First-principles data

Formula & Space group & Functional & Volume [Å³/atom] & measured \\
\hline
ferroelectric LiTaO3 & R3c, no. 161 & DFT-LDA & 10.2 & volume = 10.57 Å³/atom (293 K, diffraction) \\
indium aluminum arsenide (In2Al3As5) & Imm2, no. 44 & MACE-MPA-0 (machine-learned potential) & 25.6 & - \\
α-Sn & Fd-3m, no. 227 & PET-MAD-S 1.6 (machine-learned potential) & 35.6 & volume = 34.19 Å³/atom (diffraction) \\
HfZr2Se5Te & Cm, no. 8 & PBE+D3(BJ) & 25.0 & - \\
cesium lithium chloride (CsLiCl2) & P4/nmm, no. 129 & DFT (r2SCAN) & 28.4 & - \\
L12 AgAu3 & Pm-3m, no. 221 & WC & 17.0 & - \\
I-AuBr & I41/amd, no. 141 & DFT (PBEsol) & 27.9 & volume = 27.85 Å³/atom (diffraction) \\
intermetallic AgAu4In5 & Pm, no. 6 & DFT (PBEsol) & 21.0 & - \\